formula, space group, case, method, remark, result, expt.
MgGeN2, I-42d, -, r²SCAN, -, max. polar LO freq. 818 cm-1, -
Zr4C3N, Pm-3m, -, r²SCAN, -, relative increase in electrical resistivity with temperature at 300 K 0.49 % per K; resistivity ρ at T = 77 K 1.1 μΩ cm; electrical resistivity ρ at 300 K of a 8 nm wire oriented along the most favourable of the three axes 31 μΩ cm; current-weighted MFP at 300 K 11 nm; Drude relaxation time at 300 K 13 fs; electron thermal conductivity ke at 300 K (WF law) 42 W/m·K, -
strontium calcium selenide SrCa3Se4, #65, at T = 600 K, r²SCAN+rVV10, -, κph 4.7 W/m·K; kL (no isotope scattering) 4.7 W/m·K; polycrystalline lattice thermal conductivity (100 nm grain size) 3.1 W/m·K; thermal diffusivity due to phonons 3.1 mm²/s; ρc_v 1.52 MJ/(m³ K); Cv-weighted anharmonic phonon linewidth as % of frequency 2.3, -
NbPtGa, F-43m, -, r²SCAN, signs depend on the cell's orientation, piezo coefficient d14 1.9 pC/N, -
FeSn2(CN)6, #147, holes, r²SCAN + spin-orbit coupling, -, thermoelectric power at 600 K and a carrier density of 1e+18 cm⁻³ 781 uV/K; thermoelectric power at 600 K and a carrier density of 1e+19 cm⁻³ 583 uV/K; thermoelectric power at 600 K and a carrier density of 1e+20 cm⁻³ 386 uV/K; thermoelectric power at 600 K and a carrier density of 1e+21 cm⁻³ 201 uV/K, -
titanium silicide Ti5Si4, #92, "2p core orbital of titanium, reference: titanium, in space group 194", r²SCAN, -, binding energy relative to the Fermi level 453.61 eV; core-level shift (CLS) -0.19 eV; core-level shift excluding final-state screening -0.28 eV; screening contribution to ΔEB 0.09 eV, -
praseodymium phosphide PrP5, #11, -, r²SCAN, -, mean onsite force constant of the praseodymium atoms 124 N/m; mean onsite force constant of the phosphorus atoms 193 N/m, -
Li2Ba3V2O7Cl4, #12, -, r²SCAN, -, static dielectric constant κ 12.2, -
holmium manganese oxide HoMnO3, #62, -, r²SCAN+U, -, mean vibrational wavenumber of the Ho sublattice 132 cm-1; mean vibrational wavenumber of the Mn sublattice 293 cm-1; mean vibrational wavenumber of the O sublattice 422 cm-1, -
aluminum vanadium oxide AlVO3, #62, -, r²SCAN+U, without LO-TO splitting, highest-frequency Γ mode without LO–TO splitting 761 cm-1, -
scandium fluoride ScF3, #221, -, r²SCAN, without LO-TO splitting, highest-frequency Γ mode without LO–TO splitting 468 cm-1, "highest zone-centre phonon = 520 cm⁻¹ (powder, infrared absorption band)"
Pb(SeO3)2, #14, negative charge carriers (e⁻), HSE06 + spin-orbit coupling, -, thermoelectric power at 900 K and a carrier density of 1e+18 cm⁻³ -667 uV/K; thermoelectric power at 900 K and a carrier density of 1e+19 cm⁻³ -469 uV/K; thermoelectric power at 900 K and a carrier density of 1e+20 cm⁻³ -274 uV/K; thermoelectric power at 900 K and a carrier density of 1e+21 cm⁻³ -100 uV/K, -